{"formula": "Cd2Bi", "sg": "P6/mmm", "xc": "DFT-r2SCAN", "average Fermi velocity [10⁵ m/s]": 9.935}
{"formula": "GaAlBN3", "sg": "P3m1", "case": "pressure: 3 GPa", "xc": "DFT-r2SCAN", "V/N [Å3/atom]": 9.2}
{"formula": "SnSi3C2Ge2", "sg": "Pmm2", "case": "ε_[010] = -1.5%, uniaxial", "xc": "PET-OMAD-S (machine-learned potential)", "remark": "doubtful: it relaxed to a cell whose proportions differ from the given one's by over 8%", "energy relative to the unstrained structure [meV per atom]": 1.399, "uniaxial stress σ (positive in tension) [GPa]": -1.854}
{"formula": "LaNi2Si2", "sg": "I4/mmm", "xc": "DFT-PBE", "density of states within about 0.2 eV of the Fermi energy [states/eV per atom]": 0.762}
{"formula": "Cu2ZnSnS4", "sg": "I-42m", "case": "ε_[001] = -0.8%, uniaxial", "xc": "revPBE+D3(BJ)", "energy relative to the unstrained structure [meV per atom]": 0.174, "uniaxial stress σ (positive in tension) [GPa]": -0.355}
{"formula": "HfGeO4", "sg": "Cmmm", "xc": "DFT-r2SCAN", "remark": "without LO-TO splitting", "highest phonon wavenumber at q = 0 (without LO–TO splitting) [cm-1]": 820}
{"formula": "β-Li3VO4", "case": "+1.5% biaxial strain in (001), no Poisson relaxation", "xc": "DFT-PBEsol", "energy relative to the unstrained structure [meV per atom]": 1.861, "⟨σ∥⟩ (tension positive) [GPa]": 2.364}
{"formula": "MnTiN2", "sg": "P63/mmc", "xc": "DFT-PBEsol", "remark": "not the ground state", "density of states within about 0.2 eV of the Fermi energy [states/eV per atom]": 0.716, "spin polarisation near the Fermi level [%]": 9.21, "maximum site-projected spin moment [μB]": 2.175}
{"formula": "NaNiF3", "sg": "Cmcm", "xc": "DFT-PBEsol", "V/N [Å3/atom]": 11.1, "experiment": "volume 11.26 Å³/atom (293 K, diffraction)"}
{"formula": "wurtzite AlN", "case": "+1.5% biaxial strain in (0001), no Poisson relaxation", "xc": "GW (G₀W₀@PBE)", "calculated VBM–CBM gap [eV]": 5.65, "experiment": "unstrained AlN (2H, P63mc): band gap 6.2 eV (direct)"}
{"formula": "Hf3W2N5", "sg": "R-3m", "xc": "DFT-PBEsol", "density of states within about 0.2 eV of the Fermi energy [states/eV per atom]": 0.402}
{"formula": "wurtzite ZnS", "sg": "P6_3mc", "case": "ε_[11-20] = +2.4%, uniaxial", "xc": "DFT-r2SCAN", "V/N [Å3/atom]": 19.6, "experiment": "unstrained ZnS (P63mc): volume 19.81 Å³/atom (diffraction)"}
{"formula": "GeS2", "sg": "Pa-3", "xc": "PET-MAD-S 1.6 (machine-learned potential)", "remark": "doubtful: it includes the strain energy of another functional's geometry", "energy relative to the I-42d phase [meV per atom]": 424.9}
{"formula": "CoNiSi4", "sg": "C2/m", "xc": "PET-MAD-S 1.6 (machine-learned potential)", "V/N [Å3/atom]": 12.6}
{"formula": "rock-salt ZnO", "sg": "Fm-3m", "xc": "DFT-PBEsol", "B0 [GPa]": 187, "experiment": "bulk modulus 202.5 GPa (powder, 300 K, high-pressure X-ray diffraction)"}
{"formula": "Zn2Sn2GeO8", "sg": "C2/m", "case": "on the lattice of Cd2Sn2GeO8", "xc": "DFT-r2SCAN", "mean nearest-neighbour distance [Å]": 1.996, "average Zn-site bond length (4 nearest neighbors) [Å]": 2.035}
{"formula": "CuSbS2", "sg": "Pnma", "xc": "B3LYP", "calculated VBM–CBM gap [eV]": 1.99, "experiment": "band gap 1.5 eV (direct, p-type)"}
{"formula": "Al4HfZrC5", "sg": "R3m", "case": "biaxial ε∥ = -1%, (0001) plane", "xc": "DFT-r2SCAN", "V/N [Å3/atom]": 11.7}
{"formula": "TiSiC2", "sg": "P6_3mc", "xc": "PET-OMat-S (machine-learned potential)", "remark": "without LO-TO splitting", "highest phonon wavenumber at q = 0 (without LO–TO splitting) [cm-1]": 780}
{"formula": "Na2TaO3", "sg": "C2/m", "xc": "PET-OMat-S (machine-learned potential)", "wavenumber of the lowest-lying optical phonon at the Brillouin zone centre (negative if imaginary) [cm-1]": 84.33}
{"formula": "MgCdPb2O4", "sg": "I4mm", "case": "+1.6% biaxial strain in (001), no Poisson relaxation", "xc": "r2SCAN+rVV10", "mean nearest-neighbour distance [Å]": 2.194, "minimum distance from Pb to its nearest neighbors [Å]": 2.347, "largest Pb–ligand distance in the first coordination shell [Å]": 2.361}
{"formula": "MoReSe4", "case": "two-dimensional structure, +0.75% uniaxial strain along the shortest lattice vector", "xc": "rev-vdW-DF2", "density of states within about 0.2 eV of the Fermi energy [states/eV per atom]": 0.473, "energy relative to the unstrained structure [meV per atom]": 0.495, "2D uniaxial stress σ (positive in tension) [N/m]": 0.647}
{"formula": "Zn5Se4Te", "sg": "I-4m2", "case": "+1% biaxial strain in the (100) plane", "xc": "DFT-PBE", "cell parameter along the c axis [Å]": 29.33, "density [g/cc]": 5.104, "mean nearest-neighbour distance [Å]": 2.518, "minimum distance from Te to its nearest neighbors [Å]": 2.636, "largest Te–ligand distance in the first coordination shell [Å]": 2.644, "strain component in the direction normal to (100) [%]": -0.666}
{"formula": "Ni3ZnN", "sg": "Pm-3m", "case": "on the lattice of Mn3ZnN", "xc": "SCAN", "calculated VBM–CBM gap [eV]": 0.00, "experiment": "unstrained Ni3ZnN (perovskite, Pm-3m): band gap 0 eV (a metal, no gap)"}
{"formula": "siderite (FeCO3)", "sg": "R-3c", "case": "-1.6% biaxial strain in the (0001) plane", "xc": "DFT-PBE", "density of states within about 0.2 eV of the Fermi energy [states/eV per atom]": 0.900, "spin polarisation near the Fermi level [%]": -100, "maximum site-projected spin moment [μB]": 3.634, "energy relative to the unstrained structure [meV per atom]": 3.505, "⟨σ∥⟩ (tension positive) [GPa]": -3.668, "experiment": "unstrained FeCO3 (calcite type, R-3c): ordered moment 5 μB (for Fe, neutron diffraction)"}
{"formula": "Si3CSn2", "sg": "P3m1", "case": "biaxial ε∥ = +4.5%, (0001) plane", "xc": "DFT-PBEsol", "calculated VBM–CBM gap [eV]": 0.00}
{"formula": "filled skutterudite LaOs4Sb12", "case": "pressure: 2 GPa", "xc": "DFT-PBE", "remark": "doubtful", "density of states within about 0.4 eV of the Fermi energy [states/eV per atom]": 0.320}
{"formula": "WCrO6", "sg": "P4/mmm", "xc": "SCAN", "remark": "doubtful: the run may have ended in a false, metastable or unconverged electronic or spin state", "net magnetization [μB per atom]": 0.00}
{"formula": "ZrSeTe", "sg": "P-6m2", "xc": "PBE+D3(BJ)", "cell length a [Å]": 3.748, "cell parameter along the c axis [Å]": 13.15, "density [g/cc]": 6.179, "mean nearest-neighbour distance [Å]": 2.806, "minimum distance from Se to its nearest neighbors [Å]": 2.727, "largest Se–ligand distance in the first coordination shell [Å]": 2.727}
{"formula": "trigonal Cs3Sb2Br9", "sg": "P-3m1", "case": "ε_[1-100] = +1%, uniaxial", "xc": "DFT-PBE", "remark": "doubtful", "minimum distance from Cs to its nearest neighbors [Å]": 4.030}
{"formula": "ordered Na0.25Li0.75H", "sg": "Pmmm", "case": "biaxial ε∥ = +1.5%, (100) plane", "xc": "DFT-PBEsol", "electron effective mass [mₑ]": 0.36}
{"formula": "ordered WSe1.25Te0.75", "sg": "P3m1", "case": "biaxial ε∥ = +0.75%, (0001) plane", "xc": "PBE+D3(BJ)", "V/N [Å3/atom]": 21.7}